- HfMoN2 (hafnium molybdenum nitride) in P-3m1, -3% biaxial strain parallel to (10-10): PW91 (remark: doubtful) mean carrier speed at the Fermi energy 3.353 10⁵ m/s
- Bi4Ti3O12 (bismuth titanium oxide) in C2/m, +0.8% biaxial strain parallel to (001): DFT-PBE longest O bond length in the first coordination shell 2.898 Å, out-of-plane strain ε⊥ for the (001) orientation -0.569 %
- CuPt-ordered Ga2PAs: DFT-PBEsol cell parameter a 3.923 Å, unit-cell edge length c 19.23 Å, density ρ 4.767 g/cm³, mean NN distance 2.380 Å
- Fe-Pt-Pd compound Fe2PtPd in Pmm2, spins antiparallel between neighbouring (010) planes: DFT-PBEsol atomic volume 13.2 A^3/atom
- BaCuF4 (barium copper fluoride) in Cmc2_1: DFT (LDA) (remark: doubtful: this method may have relaxed the cell to another structure than the given one) atomic volume 13.2 A^3/atom; vs measured: volume = 14.46 Å³/atom (diffraction)
- SrLaGaO4 (strontium lanthanum gallium oxide) in I4mm, +1.5% biaxial strain parallel to (110): PBE+D3 theoretical electronic band gap 3.31 eV
- CuPt-ordered GaAlAs2, uniaxial strain ε = +3.6% along [0001]: GW (G₀W₀@PBE) theoretical electronic band gap 1.48 eV
- InGa6As7 in R3m, +1.6% biaxial strain in the (11-20) plane: DFT-PBEsol atomic volume 24.0 A^3/atom
- TiNbN2 (titanium niobium nitride) in I4_1/amd: DFT-PBE D(E) averaged from about 0.2 eV below to about 0.2 eV above EF 0.438 states/eV per atom
- HgZnS2 (mercury zinc sulfide) in P3m1: rev-vdW-DF2 atomic volume 23.1 A^3/atom
- Cs6CoZnCl10 (cesium cobalt zinc chloride) in I-42m: PET-OMat-S (machine-learned potential) Voigt–Reuss–Hill shear modulus 5.84 GPa, aggregate Young's modulus Y (VRH) 14.91 GPa, c11 15.32 GPa, c12 7.47 GPa, c13 9.07 GPa, c33 19.10 GPa
- ScN (scandium nitride) in F-43m, lattice parameters set to InN values: DFT-PBE theoretical electronic band gap 2.37 eV; vs measured: unstrained ScN (Fm-3m): band gap = 0.9 eV
- BaSr3V2O9 in P63/mmc: DFT (r2SCAN) net spin moment 0.00 μB/atom
- Ca-Sn compound Ca2Sn in P6_3/mmc: DFT-PBEsol D(E) averaged from about 0.2 eV below to about 0.2 eV above EF 0.123 states/eV per atom
- ScB3N4 in Pmm2: DFT (LDA) (remark: doubtful: it includes the strain energy of another functional's geometry) enthalpy of formation -0.77 eV/atom
- ZrSnSe4 (zirconium tin selenide) in Imma, +2% biaxial strain parallel to (100): DFT-PBE atomic volume 28.5 A^3/atom
- Na2CaNI in P4/mmm: mBJ conduction-band effective mass 0.32 m_0
- Ta2W4CN5 in P3m1: PET-OMat-S (machine-learned potential) softest optical mode frequency at q = 0 (negative if unstable) 66.43 1/cm
- Pt-Sn compound PtSn2 in Fm-3m, lattice parameters set to PtAl2 values: DFT (r2SCAN) D(E) averaged from about 0.2 eV below to about 0.2 eV above EF 0.239 states/eV per atom, mean carrier speed at the Fermi energy 8.125 10⁵ m/s
- wurtzite GaP in P63mc, +2.4% uniaxial strain along [11-20], other dimensions held: DFT-PBE (remark: without LO-TO splitting) highest phonon wavenumber at q = 0 (without LO–TO splitting) 347 1/cm; vs measured: unstrained GaP (F-43m): highest zone-centre phonon = 364.2 cm⁻¹ (far-infrared ellipsometry)
- L12 LaPd3 in Pm-3m: DFT-PBE atomic volume 18.9 A^3/atom; vs measured: volume = 18.85 Å³/atom (diffraction)
- RbLiMgF4 in P4/mmm, at 2 GPa: DFT-PBEsol volume change -4.739 %
- Cu3TaAs2I2 in Cmm2, under biaxial strain of +1.5% in the (010) plane, other dimensions fixed: DFT (r2SCAN) conduction-band effective mass 1.24 m_0
- Sc6InN7 in R-3m: SevenNet-0 (machine-learned potential) atomic volume 11.7 A^3/atom